With DFT-r2SCAN, we obtain for W6RhPt (P4/mmm) (+1% biaxial strain in the (001) plane) a lattice constant a of 4.000 Å, a lattice constant c of 7.815 Å, a density of 18.61 g/cm³, a mean distance to the nearest neighbour of 2.790 Å, a shortest distance from W to its first shell of neighbours of 2.784 Å and a longest distance from W to its first shell of neighbours of 2.828 Å. Calculations on LiZnB₂ (P6̄m2, No. 187) (at a pressure of 4 GPa) with DFT-PBE yield a lattice constant a of 3.813 Å, a lattice constant c of 3.191 Å, a density of 3.881 g/cm³, a mean distance to the nearest neighbour of 1.899 Å, a shortest distance from Zn to its first shell of neighbours of 2.202 Å and a longest distance from Zn to its first shell of neighbours of 2.202 Å. With DFT-PBE, we obtain for beta-Li₃PO₄ ((100) plane strained biaxially by +1.5%) a lattice constant a of 6.085 Å, a lattice constant b of 5.354 Å, a lattice constant c of 4.971 Å, a density of 2.374 g/cm³, a mean distance to the nearest neighbour of 1.710 Å and a shortest distance from P to its first shell of neighbours of 1.560 Å. Experimentally, Li3PO4 (Pmn21) has a = 6.115, b = 5.234, c = 4.845 Å (on the paper's own axes). Experimentally, unstrained Li3PO4 (lithiophosphate, Pmn21) has a density of 2.46 g/cm³ (measured specific gravity). Calculations on BaCuP (P6₃/mmc, No. 194) with DFT (LDA) yield a lattice constant a of 4.090 Å, a lattice constant c of 9.152 Å, a density of 5.809 g/cm³, a mean distance to the nearest neighbour of 2.670 Å, a shortest distance from Ba to its first shell of neighbours of 3.288 Å and a longest distance from Ba to its first shell of neighbours of 3.288 Å. Measurements on BaCuP (P63/mmc) find a = 4.239 Å (X-ray diffraction). Calculations on KTlTeCl₆ (P4₂/mmc, No. 131) (at a pressure of 1.5 GPa) with DFT (LDA) yield a lattice constant a of 6.792 Å, a lattice constant c of 9.603 Å, a density of 4.377 g/cm³, a mean distance to the nearest neighbour of 2.701 Å, a shortest distance from K to its first shell of neighbours of 3.393 Å and a longest distance from K to its first shell of neighbours of 3.398 Å. With DFT-r2SCAN, we obtain for Y₃TiO₆ (P6̄2m, No. 189) ((0001) plane strained biaxially by +1.5%) a lattice constant a of 6.931 Å, a lattice constant c of 4.189 Å, a density of 3.912 g/cm³, a mean distance to the nearest neighbour of 2.067 Å, a shortest distance from Ti to its first shell of neighbours of 1.900 Å and a longest distance from Ti to its first shell of neighbours of 2.094 Å. Calculations on HfNb4C2N3 (R3m) with DFT-PBEsol yield a lattice constant a of 3.133 Å, a lattice constant c of 38.51 Å, a density of 9.378 g/cm³, a mean distance to the nearest neighbour of 2.200 Å, a shortest distance from N to its first shell of neighbours of 2.181 Å and a longest distance from N to its first shell of neighbours of 2.260 Å. With DFT-PBEsol, we obtain for AlPO4 (I-4) a lattice constant a of 5.050 Å, a lattice constant c of 7.417 Å, a density of 2.141 g/cm³ and a mean distance to the nearest neighbour of 1.568 Å. As measured, AlPO4 (phase not stated) has a density of 2.59 g/cm³ (298 K, hexagonal). With DFT-r2SCAN, we obtain for B20 CoSi (P2₁3, No. 198) a lattice constant a of 4.383 Å, a density of 6.864 g/cm³ and a mean distance to the nearest neighbour of 2.294 Å. Experimentally, it has a = 4.438 Å (B20 (FeSi type)) and a density of 6.582 g/cm³ (X-ray). Calculations on LiLaIn₆ (P4/mmm, No. 123) (ε_[110] = +3%, uniaxial) with DFT-PBEsol (remark: doubtful: the k-mesh, or the interpolation on it, may be too coarse) yield a lattice constant a of 4.696 Å, a lattice constant c of 8.876 Å, a density of 7.087 g/cm³, a mean distance to the nearest neighbour of 3.151 Å, a shortest distance from La to its first shell of neighbours of 3.255 Å and a mean transverse strain of -0.998 %. With DFT-r2SCAN, we obtain for Ti₃GeO₈ (Pm, No. 6) a lattice constant a of 5.675 Å, a lattice constant b of 3.728 Å, a lattice constant c of 8.751 Å, a density of 3.088 g/cm³, a mean distance to the nearest neighbour of 1.821 Å and a β of the conventional cell of 91.02 °. With DFT-r2SCAN, we obtain for Sr₂LaTaO₆ (Pmm2, No. 25) (at a pressure of 2 GPa) a lattice constant a of 3.992 Å, a lattice constant b of 7.754 Å, a lattice constant c of 5.423 Å, a density of 5.848 g/cm³, a mean distance to the nearest neighbour of 2.098 Å and a mean distance from the Sr site to its 8 nearest neighbours of 2.776 Å. Calculations on marcasite-type OsP2 (Pnnm) (+2% uniaxial strain along [100]) with DFT-PBEsol yield a lattice constant a of 5.196 Å, a lattice constant b of 5.863 Å, a lattice constant c of 2.892 Å, a density of 9.507 g/cm³, a mean distance to the nearest neighbour of 2.292 Å and a shortest distance from Os to its first shell of neighbours of 2.342 Å. As measured, OsP2 (Pnnm) has a = 5.101, b = 5.902, c = 2.918 Å (diffraction, on the paper's own axes). As measured, unstrained OsP2 (orthorhombic, Pnnm) has a density of 9.47 g/cm³. Calculations on Ho₂YMn₂Si₃ (Cmcm, No. 63) with DFT-PBE yield a lattice constant a of 4.138 Å, a lattice constant b of 10.71 Å and a lattice constant c of 13.75 Å. With DFT-r2SCAN, we obtain for Ge₃SiC₂ (P3m1, No. 156) (at a pressure of 4 GPa) a lattice constant a of 3.585 Å, a lattice constant c of 8.634 Å, a density of 4.666 g/cm³, a mean distance to the nearest neighbour of 2.055 Å, a shortest distance from Si to its first shell of neighbours of 2.281 Å and a longest distance from Si to its first shell of neighbours of 2.322 Å. Calculations on SrSnS3 (R3m) with DFT-PBE yield a lattice constant a of 4.075 Å, a lattice constant c of 25.79 Å, a density of 4.064 g/cm³ and a mean distance to the nearest neighbour of 2.766 Å. With DFT-PBEsol, we obtain for Fe₂Ni (C2/m, No. 12) ((001) plane strained biaxially by -0.5%) a lattice constant a of 12.87 Å, a lattice constant b of 2.435 Å, a lattice constant c of 4.353 Å, a density of 8.728 g/cm³, a mean distance to the nearest neighbour of 2.435 Å and a shortest distance from Fe to its first shell of neighbours of 2.435 Å. With DFT-PBEsol, we obtain for Y₂PCl₃ (P4/mmm, No. 123) (ε_[110] = +3%, uniaxial) a lattice constant a of 5.521 Å, a lattice constant c of 5.227 Å, a density of 3.288 g/cm³, a mean distance to the nearest neighbour of 2.662 Å, a shortest distance from Y to its first shell of neighbours of 2.613 Å and a longest distance from Y to its first shell of neighbours of 2.760 Å. Calculations on W₂CrAlN₂ (P4mm, No. 99) with DFT-PBEsol yield a lattice constant a of 2.890 Å, a lattice constant c of 7.986 Å, a density of 11.82 g/cm³, a mean distance to the nearest neighbour of 2.163 Å, a shortest distance from W to its first shell of neighbours of 2.077 Å and a longest distance from W to its first shell of neighbours of 2.194 Å. With DFT-PBE, we obtain for Ni₂AgSn (Fm3̄m, No. 225) a lattice constant a of 6.186 Å, a density of 9.650 g/cm³ and a mean distance to the nearest neighbour of 2.679 Å. With PBE+U, we obtain for CsFeAlF₆ (Imma, No. 74) a lattice constant a of 7.252 Å, a lattice constant b of 7.388 Å and a lattice constant c of 10.41 Å. With DFT-PBEsol, we obtain for ScBi₂FeO₆ (R3, No. 146) ((0001) plane strained biaxially by -1%) (remark: not the ground state) a lattice constant a of 5.584 Å, a lattice constant c of 14.20 Å, a density of 7.989 g/cm³, a mean distance to the nearest neighbour of 2.050 Å, a shortest distance from Fe to its first shell of neighbours of 1.945 Å and a longest distance from Fe to its first shell of neighbours of 2.131 Å. Calculations on AuZn₂ (I4/mmm, No. 139) (ε_[110] = +0.75%, uniaxial) with DFT-PBEsol yield a lattice constant a of 3.311 Å, a lattice constant c of 8.223 Å, a density of 12.08 g/cm³, a mean distance to the nearest neighbour of 2.694 Å, a shortest distance from Au to its first shell of neighbours of 2.713 Å and a longest distance from Au to its first shell of neighbours of 2.731 Å. Calculations on Si₃CGe₂ (Cm, No. 8) ((010) plane strained biaxially by +2%) with DFT-PBEsol yield a lattice constant a of 16.18 Å, a lattice constant b of 3.561 Å, a lattice constant c of 7.508 Å, a density of 3.822 g/cm³, a mean distance to the nearest neighbour of 2.129 Å and a shortest distance from Ge to its first shell of neighbours of 2.283 Å.